Calculated properties

crystal & symmetry & case & theory & remark & theoretical band-gap energy [eV] & experiment \\
\hline
aluminum nitride (AlN) & - & +1% [0001] uniaxial strain & GW (G0W0@LDA) & - & 5.7 & unstrained AlN (wurtzite, P63mc): band gap 6.2 eV (300 K, direct) \\
AuPd & P4/nmm & - & PBEsol & - & 0.0 & - \\
ordered Sn0.5Ge0.5AlO3 & R3 & (0001) in-plane biaxial strain of +1.2% & PBE0@PBE & - & 3.0 & - \\
AlIn2PSb2 & P3m1 & - & LDA & - & 0.0 & - \\
MoSeTe & P-6m2 & -2% biaxial strain in the (0001) plane & GW (G0W0@PBE) & doubtful & 0.9 & - \\
CoNiSnSi & P4mm & on the lattice of CoNiGeSi & PBE & - & 0.0 & - \\
SnIn2ZnO6 & P-6m2 & under 10 GPa & HSE06 & - & 0.3 & - \\
Zn3SnSe3Te & Pm & - & LDA & - & 0.7 & - \\
rock-salt yttrium nitride & Fm-3m & - & HSE06 & - & 1.1 & band gap 1.5 eV \\
Pd2LaSi2 & I4/mmm & (001) in-plane biaxial strain of +1.5% & MS2 & - & 0.0 & unstrained Pd2LaSi2 (I4/mmm): band gap 0 eV (a metal, no gap) \\
magnesium germanium nitride (MgGeN2) & P21/c & (010) plane strained biaxially by +2%, remaining dimensions unchanged & HSE06 & - & 3.5 & MgGeN2 (Pna21): band gap 4.28 eV (film, optical transmittance) \\
ordered WS1.5Se0.5 & - & two-dimensional structure & HSE06@PBE & - & 2.4 & - \\